In7PAs6 (space group R3, #146), -1.5% equibiaxial strain in (11-20) by GFN1-xTB (tight binding) → atomic volume 27.5 Å3/atom
AuCu4Al5 (space group Cm) by rev-vdW-DF2 → N(E) within ~0.2 eV of E_F 0.222 states/eV per atom
AlBN2 (space group Amm2, #38), P = 2 GPa by HSE06@PBE → calculated E_g (direct) 4.535 eV
NaRuO2 (space group R-3m), -4.5% uniaxial strain along [0001] by PET-OMat-S+D3(BJ) (machine-learned potential) → lowest optical phonon frequency at Γ (imaginary shown as negative) 204.4 cm-1
AlB2N2P (space group P3m1, #156) by DFT-PBEsol → elastic stiffness c33 529.6 GPa, elastic stiffness c44 130.2 GPa, ν_VRH 0.238, Vickers hardness predicted by an empirical model 20.44 GPa, longitudinal sound speed in the polycrystalline material 11.14 km s⁻¹, transverse sound velocity v_t of the polycrystalline aggregate 6.533 km s⁻¹
Ga4SeS3 (space group P3m1, #156), P = 1 GPa by PBE+D3(BJ) → atomic volume 21.5 Å3/atom
PtTe2 (space group P-3m1, #164), -0.5% equibiaxial strain in (10-10) by DFT-PBE → atomic volume 25.8 Å3/atom; vs expt.: unstrained PtTe2 (P-3m1): volume 24.43 Å³/atom (diffraction)
FeCoNi2 (space group R-3m, #166), -1.5% biaxial strain in (0001), no Poisson relaxation by DFT-PBEsol → net magnetization 1.34 μ_B/atom